Computed values

La₃Ni₂Zn₆ (Immm, orthorhombic)
functional: DFT-PBE
ρ: 6.87 g cm⁻³
decomposition energy (negative if stable): 66 meV atom⁻¹
atomisation energy per atom: 2.95 eV/atom
Fermi-level density of states: 0.66 per eV per atom

LiMnCrO₄ (Imma, orthorhombic)
functional: DFT-r2SCAN
formation energy from the elements: -2.31 eV/atom

Sr₂TeBr₂ (P3̄m1, trigonal)
functional: DFT-HSE06
calculated E_gap: 3.75 eV

AuInSe₂ (Ibam, orthorhombic)
functional: r2SCAN+rVV10
volume: 26.4 A^3/atom

W4MnB3 (I4/mcm)
functional: DFT-r2SCAN
ρ: 15.23 g cm⁻³
decomposition energy (negative if stable): 5 meV atom⁻¹
atomisation energy per atom: 7.07 eV/atom
Fermi-level density of states: 0.40 per eV per atom

Ra₂Sr(O₂)₃ (C2/m, monoclinic)
functional: DFT-HSE06
total magnetic moment per atom: 0.00 μ_B/atom

VCrP (P4/nmm), no spin
functional: DFT-PBE
ρ: 6.05 g cm⁻³
atomisation energy per atom: 4.82 eV/atom
Fermi-level density of states: 1.37 per eV per atom

AgInTe₂ (silver indium ditelluride) (Ibam, orthorhombic)
functional: r2SCAN+rVV10
total magnetic moment per atom: 0.00 μ_B/atom

LuTl (Pm3̄m, cubic), element: H
functional: the filling of voids (a learned potential's choice of filling)
inserted H per f.u.: 3

CsAlI₄ (caesium tetraiodoaluminate) (Pnma, orthorhombic)
functional: HSEsol
calculated direct band gap: 4.25 eV
ρ: 3.92 g cm⁻³
decomposition energy (negative if stable): 14 meV atom⁻¹

NaH2AsO4 (P21/c)
functional: r2SCAN+rVV10
volume: 8.6 A^3/atom

Mn₃FeIr₆ (P4/mmm, tetragonal), double counting: fixed, kelvin: 600
functional: PBEsol+DMFT at 600 K with a fixed double counting
magnetic-ion contribution to the states at the poorer edge of the DMFT gap (0 if there is no gap or a wide band sets it): 0.0 %

NiCrF₆ (R3̄, rhombohedral)
functional: r2SCAN+U
ρ: 3.99 g cm⁻³
decomposition energy (negative if stable): -33 meV atom⁻¹

ScMn₄P₂ (P4₂/mnm, tetragonal)
functional: DFT-r2SCAN
volume: 13.5 A^3/atom

MgPdGa₂ (Cmcm, orthorhombic)
functional: DFT-r2SCAN
ρ: 6.62 g cm⁻³
atomisation energy per atom: 3.35 eV/atom
Fermi-level density of states: 0.28 per eV per atom

NaGd₂F₇ (P1̄, triclinic)
functional: DFT-PBE
total magnetic moment per atom: 1.40 μ_B/atom

SnWO₄ (tin(II) tungstate) (I4₁md, tetragonal)
functional: r2SCAN+U
volume: 11.9 A^3/atom
experiment: SnWO4 (Pnna): volume = 13.65 Å³/atom (diffraction)

ThNiP (P-6m2)
functional: DFT-r2SCAN
maximum atomic magnetic moment μ_max: 0.13 μ_B
volume magnetization μ0M: 0.10 T
absolute spin polarisation at the Fermi level: 21 %
energy change from FM to the most stable non-FM ordering: 6 meV per magnetic atom

RbNaBe₂F₆ (Immm, orthorhombic)
functional: DFT-r2SCAN
G-modulus: 10.1 GPa
E: 27.2 GPa

ThOTe (thorium oxide telluride) (P4/nmm, tetragonal)
functional: DFT-HSE06
calculated E_gap: 1.42 eV
experiment: optical gap = 1.45 eV (at an unstated temperature, by optical absorption, on a single crystal)

MnCrOs₂O₅F₃ (Pmn2₁, orthorhombic)
functional: DFT-r2SCAN
G-modulus: 71 GPa
E: 187 GPa

ilmenite-type sodium metaniobate (R3̄, rhombohedral)
functional: DFT-HSE06
volume: 12.9 A^3/atom
experiment: volume = 12.83 Å³/atom (diffraction)

BeInAlS₄ (Pnma, orthorhombic)
functional: DFT-r2SCAN
ε_elec from r2SCAN: 6.28

LiAgTe₂F₁₀ (P1̄, triclinic)
functional: r2SCAN+D4
decomposition energy (negative if stable): 12 meV atom⁻¹